Q: What does HSE06+D3 give for Ge substituting for C in AgNCO (P21/m) (1 in 8) (remark: doubtful: the cell isn't fully relaxed)?
A: The computed maximum gap around the Fermi energy is 3.432 eV and the computed energy of the lowest unoccupied state relative to the highest occupied state is 3.432 eV.

Task: estimate the CAM-B3LYP result for La3Mn2Sb3O14 (R-3m).
Answer: computed maximum gap around the Fermi energy 5.322 eV, computed energy of the lowest unoccupied state relative to the highest occupied state 5.322 eV and largest on-site spin moment 4.448 μ_B

Task: estimate the HSE06 result for a Ga_Zn center in B6O13Zn4 (I-43m, #217) (1-in-8 replacement).
Answer: computed maximum gap around the Fermi energy 3.504 eV, computed energy of the lowest unoccupied state relative to the highest occupied state 1.405 eV, net μ_spin per cell 1 μ_B and largest on-site spin moment 0.186 μ_B
As measured, undoped B6O13Zn4 (I-43m) has a band gap of 5.82 eV (powder, absorption spectroscopy).

Q: What does HSE06 give for a neutral Cd interstitial in Cd2In2O5 (R3m) (36-atom cell)?
A: The computed maximum gap around the Fermi energy is 1.098 eV and the computed energy of the lowest unoccupied state relative to the highest occupied state is 0.000 eV.

Q: What does r2SCAN give for a Pb_Bi center (site 1 of 2) in BiMgO3 (R3, #146) (x_Pb = 12.5%)?
A: The computed maximum gap around the Fermi energy is 0.643 eV and the computed energy of the lowest unoccupied state relative to the highest occupied state is 0.000 eV.

Q: What does revPBE0 give for a Pb_Ag center in AgCo2F8Ga (Cmmm, #65) (1-in-4 replacement) (remark: not the ground state)?
A: The computed maximum gap around the Fermi energy is 3.948 eV, the computed energy of the lowest unoccupied state relative to the highest occupied state is 0.157 eV, the net μ_spin per cell is 23 μ_B and the largest on-site spin moment is 2.678 μ_B.

Task: estimate the HSE06 result for a Ga_Al center (site 3 of 3) in Al3In4P5Sb2 (Cm, #8) (x_Ga = 16.7%).
Answer: computed maximum gap around the Fermi energy 1.177 eV and computed energy of the lowest unoccupied state relative to the highest occupied state 1.177 eV

Task: estimate the DD-r2SCANH result for Pb substituting for Ga in BaSr2GaO4F (I4/mcm) (1 in 4) (remark: doubtful).
Answer: computed maximum gap around the Fermi energy 2.788 eV

Task: estimate the TASK result for Ca2MnO4 (Cmce) (remark: not the ground state).
Answer: computed maximum gap around the Fermi energy 0.610 eV and computed energy of the lowest unoccupied state relative to the highest occupied state 0.610 eV

Q: What does DSH give for high-pressure clinoenstatite (magnesium metasilicate) (C2/c, #15)?
A: The computed maximum gap around the Fermi energy is 8.896 eV and the computed energy of the lowest unoccupied state relative to the highest occupied state is 8.896 eV.
Experimentally, MgSiO3 (enstatite, Pbca) has a band gap of 8.8 eV (300 K, normal-incidence specular reflectance).

Q: What does r2SCAN give for a Sn_Ga center (site 2 of 6) in AsGa3P2 (P3m1, #156) (1-in-24 replacement) (remark: doubtful: the moment doesn't fit the electron count, so bands are partly filled on this k-mesh)?
A: The computed maximum gap around the Fermi energy is 0.759 eV and the computed energy of the lowest unoccupied state relative to the highest occupied state is 0.000 eV.

Task: estimate the HSEsol result for Cl2Cs2F4Hf (C2/m, #12).
Answer: computed maximum gap around the Fermi energy 7.197 eV and computed energy of the lowest unoccupied state relative to the highest occupied state 7.197 eV